DFT results

At the r2SCAN level, Y2Rh2Ga in Immm shows a formation energy from the elements of -0.9 eV per atom.
At the HSE06 level, HgGaSbTe in R3m shows a formation energy from the elements of -0.3 eV per atom.
According to HSE06, BaTi4O9 in Pmmn has a formation energy from the elements of -3.2 eV per atom.
At the r2SCAN level, SrCaU2O8 in R-3m shows a formation energy from the elements of -3.5 eV per atom.
According to r²SCAN+rVV10, KIn4 in I4/mmm has a formation energy from the elements of -0.2 eV per atom.
At the LDA level, orthorhombic MnAl6 shows a formation energy from the elements of -0.2 eV per atom. As measured, it has a formation enthalpy of -0.1283 eV/atom.
According to r2SCAN, Ba2ZnTeO6 in R-3m has a formation energy from the elements of -2.2 eV per atom.
At the r²SCAN+rVV10 level, Ge4SeS3 in P-1 shows a formation energy from the elements of -0.3 eV per atom.
According to r2SCAN, GdMgTl2 in P4/mmm has a formation energy from the elements of -0.3 eV per atom.
At the r²SCAN+rVV10 level, AlSiO3 in P-31m shows a formation energy from the elements of -3.0 eV per atom.
According to PBEsol, layered LiMoO2 in R-3m has a formation energy from the elements of -1.9 eV per atom.
At the HSE06+D3 level, In2GeTe in I-42d shows a formation energy from the elements of -0.1 eV per atom.
At the r2SCAN level, rock-salt ZrB shows a formation energy from the elements of -0.4 eV per atom.
At the r²SCAN+U level, Sr2CoGe2O7 in P-421m shows a formation energy from the elements of -2.4 eV per atom.
At the r²SCAN+rVV10 level, In16As15P in I-43m shows a formation energy from the elements of -0.4 eV per atom.
At the r²SCAN+rVV10 level, PrP in Fm-3m shows a formation energy from the elements of -1.8 eV per atom.
At the optB86b-vdW level, Al2Te2S in Pmmn shows a formation energy from the elements of -0.6 eV per atom.
According to r2SCAN, MnSc16Ge15O56 in R-3m has a formation energy from the elements of -2.8 eV per atom.
According to HSE06, BaSrTi2O6 in P4/mmm has a formation energy from the elements of -3.2 eV per atom.
According to r2SCAN, MgTi2Si2 in P4/mbm has a formation energy from the elements of -0.5 eV per atom.
According to r2SCAN, chalcopyrite CuInS2 in I-42d has a formation energy from the elements of -0.6 eV per atom. Experiment gives it a formation enthalpy of -221.7 kJ/mol, or -0.5744 eV/atom.
According to r2SCAN, Y4Al4O11 in P1 has a formation energy from the elements of -3.5 eV per atom.
At the r2SCAN level, clinopyroxene CaMgGe2O6 shows a formation energy from the elements of -2.5 eV per atom.
According to r²SCAN+rVV10, CaPb2 in C2/m has a formation energy from the elements of -0.4 eV per atom.